Within r²SCAN, LaPdSi3 (I4mm) is found to have a formation energy per atom of -0.7 eV per atom.
In the lab, LiFeO2 (I41/amd) shows a Néel temperature of 295 K (from the magnetic susceptibility). LiFeO2 (P21, No. 4) (transition: Néel) was studied in r2SCAN+U fit to orders, Monte Carlo, where its T_N (fit to magnetic configurations) equals 657 K.
C3O3N3Br3 (Fmm2, No. 42) was studied in r2SCAN+D4, where its formation energy per atom equals -0.2 eV per atom.
Within r²SCAN, SrRh4BiAs2 (P4/mmm, No. 123) is found to have a volume per atom of 20 A^3/atom.
Within r²SCAN, SrPd2Ga2 (I4/mmm, No. 139) is found to have a volumetric mass density of 7.25 g/cc, a cohesive energy of 3.87 eV per atom and a density of states at the Fermi level of 0.51 per eV per atom.
Be2(BO3)Br (P3) was studied in HSE06, where its computed minimum direct band gap equals 5.65 eV.
Within HSE06, Na2SO3 (P-3, No. 147) is found to have a computed bandgap energy of 6.5 eV.
Within HSE06, Na3SnIrO5 (C2/m, No. 12) is found to have a computed minimum direct band gap of 2.75 eV.
When V2O5 (Pmmn) is measured, the cohesive energy is 5.6292 eV per atom (0 K). When V2O5 (shcherbinaite, Pmmn) is measured, the density is 3.36 g/cm³ (synthetic). V2O5 (P21/m) was studied in r2SCAN+rVV10, where its volumetric mass density equals 3.55 g/cc, its E_hull (compound itself excluded from the hull) equals 24 meV atom⁻¹ and its cohesive energy equals 5.92 eV per atom.
BaPd2Cu3 (P6/mmm, No. 191) was studied in r²SCAN, where its volume per atom equals 18 A^3/atom.
Within r2SCAN+rVV10, RuOCl2·2H2O (C2/m) is found to have a formation energy per atom of -1.0 eV per atom.
Cr2O5 (C2/m, No. 12) was studied in r2SCAN+U, where its volume per atom equals 13 A^3/atom.
Cs3NiO4 (I-42m, No. 121) was studied in r²SCAN, where its volumetric mass density equals 4.76 g/cc and its cohesive energy equals 3.37 eV per atom.
Within GGA-PBE, FeZrOF5 (Cmc21, No. 36) is found to have a formation energy per atom of -2.9 eV per atom.
Within r2SCAN+D4, N2S3O2·H2O (Cm, No. 8) is found to have a volume per atom of 14 A^3/atom.
Within HSE06, SiHF3 (C2/m, No. 12) is found to have a computed minimum direct band gap of 9.97 eV.